DFT results

tetragonal sodium thallium niobium oxide (Na₂TlNbO₄) (No. 121), -3% biaxial strain in the (001) plane by r2SCAN+D3(BJ) => atomic volume 16 Å³ per atom
Pb2Cd2S3Te (Pm), +4.5% uniaxial strain along [010] by DFT (LDA) => atomic volume 29 Å³ per atom
rhombohedral Ge₉C (No. 160), +1.6% uniaxial strain along [0001] by DFT-PBEsol => atomic volume 21 Å³ per atom
trigonal Sr₂CoZnO₂Se₂ (No. 156), -1.5% uniaxial strain along [11-20] by r2SCAN+rVV10 (remark: not the ground state) => atomic volume 20 Å³ per atom
Sr2CuO3 (Immm), +2% uniaxial strain along [001] by DFT-r2SCAN => atomic volume 15 Å³ per atom [experimental value: unstrained Sr2CuO3 (Immm): volume 14.54 Å³/atom (diffraction)]
tetragonal Rh₃Al intermetallic (No. 127) by SevenNet-l3i5 (machine-learned potential) => atomic volume 14 Å³ per atom
cotunnite (PbCl₂), at 2 GPa by DFT-PBEsol => atomic volume 24 Å³ per atom [experimental value: PbCl2 (Pnma) at ambient pressure: volume 25.91 Å³/atom (diffraction)]
KScSe2 (R-3m) by DFT-HSE06 => atomic volume 26 Å³ per atom
TiNb5 (C2/m) by HISS => atomic volume 18 Å³ per atom
tetragonal sodium lithium sulfide (NaLiS) (No. 131) by SCAN+rVV10 => atomic volume 19 Å³ per atom
rhombohedral In₅P₃Sb₂ (No. 160) by HISS => atomic volume 29 Å³ per atom
monoclinic silver cadmium aluminum telluride (AgCdAlTe₃) (No. 8) by PBEsol+U => atomic volume 31 Å³ per atom